Calculated properties

Within PBEsol, ScRu₂Si₂ in Pbcm is found to have a cell volume per atom of 14.4 Å³ per atom. Na₃NbO₄ in Pmn2₁ was studied in r2SCAN, where its cell volume per atom equals 15.7 Å³ per atom. Experiment gives Na3NbO4 (C2/m) a volume of 12.25 Å³/atom (300 K, diffraction). NbTe in Pmmn was studied in r2SCAN+rVV10, where its cell volume per atom equals 23.2 Å³ per atom. Cu₂UO₂Cl₄ in I4/m was studied in r2SCAN+D4, where its cell volume per atom equals 22.4 Å³ per atom. KPaF₆ in R-3 was studied in r2SCAN, where its cell volume per atom equals 15.9 Å³ per atom. Within r2SCAN, CaB₂C₂ in I4/mcm is found to have a cell volume per atom of 10.6 Å³ per atom. Zn₂InGaO₅ in P6₃/mmc was studied in HSE06, where its cell volume per atom equals 11.8 Å³ per atom. Within r2SCAN, NaCaLaTe₃ in Imm2 is found to have a cell volume per atom of 34.0 Å³ per atom. Within r2SCAN, CsAu₃ in Cmcm is found to have a cell volume per atom of 31.3 Å³ per atom. Cu₂BeSiSe₄ in I-4 was studied in HSE06, where its cell volume per atom equals 19.9 Å³ per atom. KBa₂Nb₃O₁₀ in Cmcm was studied in r2SCAN, where its cell volume per atom equals 15.2 Å³ per atom. Within HSE06+D3, K₂Pb₂Ge₂O₇ in P-3 is found to have a cell volume per atom of 17.1 Å³ per atom. Ba2AlSi3 in Cm was studied in optB86b-vdW, where its cell volume per atom equals 25.9 Å³ per atom. PdPt₂ in P6₃/mmc was studied in r2SCAN, where its cell volume per atom equals 15.2 Å³ per atom. KCuO₂ in Cmcm was studied in r2SCAN+rVV10, where its cell volume per atom equals 16.8 Å³ per atom. Experimentally, it has a volume of 17.33 Å³/atom (diffraction). Within r2SCAN, B2C2O7 in R32 is found to have a cell volume per atom of 9.9 Å³ per atom. SbOBr in P4/nmm was studied in vdW-DF3-opt2, where its cell volume per atom equals 19.9 Å³ per atom. Within r2SCAN, YbCoGa₅ in P4/mmm is found to have a cell volume per atom of 16.5 Å³ per atom. Experiment gives it a volume of 16.87 Å³/atom (298 K, diffraction). Within r2SCAN, Ni₃Pt₂Si₂S₉ in C2/m is found to have a cell volume per atom of 21.1 Å³ per atom. Within r2SCAN, Na₃Dy(BO₃)₂ in P2₁2₁2₁ is found to have a cell volume per atom of 12.2 Å³ per atom. Li₂Mg₂Ga₅Al in R3m was studied in r2SCAN, where its cell volume per atom equals 17.1 Å³ per atom. Within r2SCAN+rVV10, NaBiTe₂ in R-3m is found to have a cell volume per atom of 32.3 Å³ per atom. Within r2SCAN+rVV10, K₂AlF₅ in P4/mmm is found to have a cell volume per atom of 15.7 Å³ per atom. As measured, K2AlF5 (P4/mmm) has a volume of 16.45 Å³/atom (diffraction). Within r2SCAN, MgGa in Pm-3m is found to have a cell volume per atom of 18.6 Å³ per atom. Measurements on MgGa (I41/a) find a volume of 19.16 Å³/atom (diffraction). Within r2SCAN+rVV10, NdCdOBr₃ in P-3m1 is found to have a cell volume per atom of 25.9 Å³ per atom. K₂SnO₂ in P2₁2₁2₁ was studied in r2SCAN+rVV10, where its cell volume per atom equals 21.1 Å³ per atom. Within HSE06+D3, SrSn₂P₂ in R-3m is found to have a cell volume per atom of 24.5 Å³ per atom. Within r2SCAN+rVV10, Y₂Ni₂I in P6₃/mmc is found to have a cell volume per atom of 22.8 Å³ per atom. Within r2SCAN+rVV10, Ca5CuBi3 in P63/mcm is found to have a cell volume per atom of 28.9 Å³ per atom. IrPS in P2₁3 was studied in HSE06, where its cell volume per atom equals 14.9 Å³ per atom. Ra₃Hg in P6₃/mmc was studied in r2SCAN, where its cell volume per atom equals 63.7 Å³ per atom. In₂ZrBr₃Cl₃ in R3 was studied in r2SCAN+rVV10, where its cell volume per atom equals 29.7 Å³ per atom.